DFT results

Compound	Symmetry	System	Theory	Remark	Volume per atom [Å³/atom]	experimental value
CrPb2	I4/mmm	-	DFT-r2SCAN	not the ground state	26	-
Cu2ZnPbTe4	I-42m	-	PET-OMat-S (machine-learned potential)	-	30	-
ZrTaNb	I4mm	-	AM05	-	19	-
Ge$_4$SeTe$_3$	Cmmm, no. 65	-	DFT-r2SCAN	-	26	-
Sr$_4$SbBiO	I4mm, no. 107	-	DFT-HSE06	-	31	-
CaIn2O4	Cmcm	+0.5% biaxial strain in the (100) plane	DFT-HSE06	-	13	-
Ti$_3$Si$_4$C$_7$	R3m, no. 160	biaxially strained by +1% in the (10$\bar{1}$0) plane	DFT-PBEsol	-	12	-
VRu2Zn	P4/mmm	-	PET-MAD-S 1.6 (machine-learned potential)	-	13	-
indium gallium aluminum arsenide (InGaAlAs$_3$)	P3m1, no. 156	+1.5% [0001] uniaxial strain	DFT-r2SCAN	-	25	-
Na$_3$La$_3$S$_3$Te$_2$Se	Cm, no. 8	-	SevenNet-0 (machine-learned potential)	-	30	-
Si$_2$CN$_4$	Aea2, no. 41	-1.2% [100] uniaxial strain	HISS	-	13	-
Pb$_3$Hg$_2$Se$_3$Te$_2$	Cm, no. 8	-	PET-OMat-S (machine-learned potential)	-	32	-
Rb$_2$NaRhI$_4$Br$_2$	C2/m, no. 12	at 2 GPa	AM05	-	33	-
Pb4Te2Br3Cl	Cm	-	rVV10	-	35	-
yttrium vanadium sulfide (YVS$_4$)	P$\bar{1}$, no. 2	at 2 GPa	PET-OMat-S+D3(BJ) (machine-learned potential)	-	22	-
hexagonal lanthana	P$\bar{3}$m1, no. 164	+1.5% [11$\bar{2}$0] uniaxial strain	PET-OMAD-S (machine-learned potential)	doubtful: it relaxed to a cell whose proportions differ from the given one's by over 8%	16	unstrained La2O3 (Ia-3): volume = 18.62 Å³/atom (diffraction)
lithium strontium copper arsenide (LiSr$_2$CuAs$_2$)	P$\bar{6}$m2, no. 187	-	PET-MAD-S 1.6 (machine-learned potential)	-	23	-
Hf2NiGa3	R-3m	-	optPBE-vdW	-	16	-
Sr3SeTe2	Immm	-	DFT-r2SCAN	-	35	-
PbTe (lead(II) telluride)	P6$_3$/mmc, no. 194	-1.6% [11$\bar{2}$0] uniaxial strain	MS2	-	34	unstrained PbTe (Fm-3m): volume = 29.18 Å³/atom (diffraction)
GaScSe2O6F2	Pm, #6	-	SevenNet-0 (machine-learned potential)	-	14	-
CrB-type calcium monosilicide	-	-2% [100] uniaxial strain	DFT (LDA)	-	22	unstrained CaSi (Cmcm): volume = 24.22 Å³/atom (diffraction)
AgInS$_2$ (AIS)	Pmn2$_1$, no. 31	-	MS0	-	25	AgInS2 (R-3m): volume = 19.76 Å³/atom (diffraction)
zinc-blende ZnS	-	biaxially strained by +1% in the (110) plane	Stillinger-Weber (force field)	-	20	unstrained ZnS (F-43m): volume = 20.51 Å³/atom (diffraction)
Nb-Ga compound NbGa	Cmcm, no. 63	-	PET-OMAD-S (machine-learned potential)	-	16	-
CdMg$_3$SeTe$_3$	Amm2, no. 38	-	DFT-HSE06	-	32	-
BeGeAs2	I-42d	-	DFT-HSE06	-	20	-
CsAuC2	P4/mmm	-	DFT-HSE06	-	31	-
Pd-Au-Zn compound Pd$_2$AuZn$_3$	P4/mmm, no. 123	at 5 GPa	DFT-HSE06	-	14	-
TeF$_6$ (tellurium hexafluoride)	Im$\bar{3}$m, no. 229	at 8 GPa	HSE06+D3	-	14	-
lead cadmium sulfide (Pb$_4$CdS$_5$)	I4, no. 79	-	DFT-HSE06	-	26	-
Ba3FeBi2O9	P-3m1	-	DFT-r2SCAN	-	15	-